In experiments on BiSBr (Pnma), the highest zone-centre phonon is 287 cm⁻¹ (at room temperature, by Raman spectroscopy, on crystals). At the r2SCAN+D3(BJ) level, BiSBr in P21/m (+1.6% biaxial strain in the (100) plane) (remark: without LO-TO splitting) shows a highest zone-center phonon frequency of 275 cm⁻¹.
At the BEEF-vdW level, cubic Nb3Pd in Pm-3n (remark: without LO-TO splitting) shows a highest zone-center phonon frequency of 238 cm⁻¹.
At the r2SCAN+D3(BJ) level, BiPTe2I2 in Pm (remark: without LO-TO splitting) shows a highest zone-center phonon frequency of 288 cm⁻¹.
According to DFT (PBEsol), Zr2InAl in I-4m2 (remark: without LO-TO splitting) has a highest zone-center phonon frequency of 274 cm⁻¹.
According to r2SCAN meta-GGA, Ag4Co in I4/m (remark: without LO-TO splitting) has a highest zone-center phonon frequency of 199 cm⁻¹.
At the DFT (PBEsol) level, trigonal ordered In0.25Al0.75Sb0.25As0.75 in P3m1 (biaxially strained by +3% in the (10-10) plane, cell otherwise fixed) (remark: without LO-TO splitting) shows a highest zone-center phonon frequency of 335 cm⁻¹.
According to DFT-LDA, rhombohedral ordered In0.5Al0.5P0.75Sb0.25 in R3m (+2% (11-20) biaxial strain) (remark: without LO-TO splitting) has a highest zone-center phonon frequency of 420 cm⁻¹.
At the DFT (PBEsol) level, SbInTe2 in R-3m (remark: without LO-TO splitting) shows a highest zone-center phonon frequency of 125 cm⁻¹.
At the DFT (PBEsol) level, tetragonal AgCuIn2Te4 in I-4 (at 1 GPa) (remark: without LO-TO splitting) shows a highest zone-center phonon frequency of 180 cm⁻¹.
According to DFT (PBEsol), rhombohedral GaAuBi2 in R3m (at 6 GPa) (remark: without LO-TO splitting) has a highest zone-center phonon frequency of 208 cm⁻¹.
According to DFT (PBEsol), orthorhombic ordered Hg0.25Zn0.75Se0.25Te0.75 in Pmm2 (shear strain of +2.25% between the [100] and [010] directions) (remark: without LO-TO splitting) has a highest zone-center phonon frequency of 196 cm⁻¹.
According to r2SCAN+D3(BJ), MgSnF6 in R-3 (remark: without LO-TO splitting) has a highest zone-center phonon frequency of 626 cm⁻¹.
According to DFT (PBEsol), triclinic CdAl5 in P-1 (remark: without LO-TO splitting) has a highest zone-center phonon frequency of 299 cm⁻¹.
According to r2SCAN meta-GGA, Cu2CdPbSTe3 in Cm (on the lattice of Cu2CdGeSTe3) (remark: without LO-TO splitting) has a highest zone-center phonon frequency of 314 cm⁻¹.
According to DFT (PBEsol), tetragonal YTaAs in I4/mmm (+0.75% (001) biaxial strain) (remark: without LO-TO splitting) has a highest zone-center phonon frequency of 218 cm⁻¹.
According to r2SCAN meta-GGA, monoclinic TiTa4Mo in C2/m (uniaxially strained by +1.5% along [100]) (remark: without LO-TO splitting) has a highest zone-center phonon frequency of 242 cm⁻¹.